## Cl₆Cs₂PbV [Fm3̄m, No. 225], on the lattice of Cs2VPbBr6
DFT (PBE) results
largest on-site spin moment: 2.483 Bohr magnetons

## Fe₃Li₄O₈Ti [C2/m, No. 12]
PBE+U results
largest on-site spin moment: 4.270 Bohr magnetons

## perovskite CaMnO₃ [Pnma, No. 62], spins alternating (110) planes
mBJ results
largest on-site spin moment: 2.475 Bohr magnetons
experimental value: CaMnO3 (orthorhombic perovskite, Pnma): ordered moment 2.75 μB (for Mn)

## F₄Mn₃O₂ [Pmn2₁, No. 31]
DFT-LDA results
largest on-site spin moment: 3.596 Bohr magnetons

## B₄O₁₂V₃Y [R32, No. 155]
r2SCAN meta-GGA results
largest on-site spin moment: 1.890 Bohr magnetons

## BaCaV2O6 [P4/mmm], on the lattice of SrCaV2O6
DFT (PBEsol) results
remark: doubtful
largest on-site spin moment: 0.312 Bohr magnetons

## MnSe [Cmc2₁, No. 36]
DFT (PBEsol) results
largest on-site spin moment: 3.924 Bohr magnetons

## BaMn2Bi2 [I4/mmm], +1.2% biaxial strain in the (100) plane
DFT (PBEsol) results
largest on-site spin moment: 3.724 Bohr magnetons
strain energy per atom: 1.603 meV atom⁻¹
average in-plane stress (σxx + σyy)/2 (tensile > 0): 0.892 GPa
experimental value: unstrained BaMn2Bi2 (ThCr2Si2-type, I4/mmm): ordered moment 3.83 μB (single crystal, for Mn, 4 K, single-crystal neutron diffraction)

## AgCrO₄Pd₂ [C2/c, No. 15]
PBE+U results
largest on-site spin moment: 1.940 Bohr magnetons

## Cl₂I₂MnNi [Cm, No. 8], +2.4% uniaxial strain along [001]
HSE06 hybrid DFT results
largest on-site spin moment: 4.543 Bohr magnetons

## EuGd2Ta2O9 [I4/mmm]
PBE+U results
largest on-site spin moment: 6.840 Bohr magnetons

## La2MnNiO6 [P21/c]
PBE+U results
largest on-site spin moment: 3.190 Bohr magnetons
experimental value: La2MnNiO6 (double perovskite): ordered moment 3 μB (ceramic, for Mn, neutron diffraction)